First-principles data

At the DFT-PBEsol level, Sc2N [I41/amd] shows a softest optical mode frequency at q = 0 (negative if unstable) of 202.5 cm^-1, an ab-plane electron-phonon resistivity at 300 K of 87.09 μΩ cm, a phonon resistivity ρph parallel to c at T = 300 K of 58.02 μΩ cm, an EPC constant λ of 0.605 and an electron mean free path at 300 K of 2.594 nm.
At the SevenNet-l3i5 (machine-learned potential) level, YNaOS [R-3m] shows a compression modulus of 55 GPa.
According to DFT-PBEsol, GeSi3 [P2/m] (-0.5% biaxial strain in the (010) plane) (remark: without LO-TO splitting) has a highest optical phonon frequency at Γ of 499 cm^-1. Measurements on Si0.75Ge0.25 (diamond-type random alloy, Fd-3m) find a highest zone-centre phonon of 502 cm⁻¹ (film, 300 K, Raman scattering).
At the DFT (LDA) level, trigonal InSbSSe2 [P3m1] (shear strain of +4.5% between the [11-20] and [1-100] directions) shows a softest optical mode frequency at q = 0 (negative if unstable) of 37.59 cm^-1.
At the DFT-HSE06 level, trigonal KCu3SSe [P3m1] (remark: without LO-TO splitting) shows a highest optical phonon frequency at Γ of 400 cm^-1.
According to DFT-HSE06, LiScSn2O6 [R3] (-2.4% uniaxial strain along [0001]) has an average volume per atom of 11.3 Å³/atom.
According to PET-OMat-S (machine-learned potential), rhombohedral In4BAs5 [R3m] has an average volume per atom of 26.5 Å³/atom.
At the DFT-r2SCAN level, wurtzite zinc(II) oxide (biaxially strained by +0.8% in the (11-20) plane) shows a strain along the (11-20) plane normal of -0.828 %.
According to BLYP, orthorhombic Ga3AlP2Sb2 [Cmm2] (+3% [001] uniaxial strain) has an average volume per atom of 27.5 Å³/atom.
At the DFT-PBEsol level, hexagonal Li2Ca2SbBi [P-6m2] (remark: without LO-TO splitting) shows a highest optical phonon frequency at Γ of 393 cm^-1.
According to DFT-HSE06, hexagonal cuprous phosphide (Cu3P) [P6322] has a softest optical mode frequency at q = 0 (negative if unstable) of -91.35 cm^-1.
According to DFT-r2SCAN, trigonal TlGeP [P3m1] has an average volume per atom of 26.0 Å³/atom.
According to rev-vdW-DF2, cubic Mn2CoAl [F-43m] (biaxially strained by +3% in the (110) plane) has a calculated band-gap energy of 0.00 eV.
At the DFT (LDA) level, tetragonal BaZnGa2Al [I-4m2] (+1% [001] uniaxial strain) shows an average volume per atom of 21.0 Å³/atom.
According to optB86b-vdW, rhombohedral Hf3NbN3 [R3m] (remark: doubtful: it includes the strain energy of another functional's geometry) has a heat of formation of -1.46 eV/atom.
At the MS1 level, epsilon1-tricopper germanide shows a calculated band-gap energy of 0.00 eV.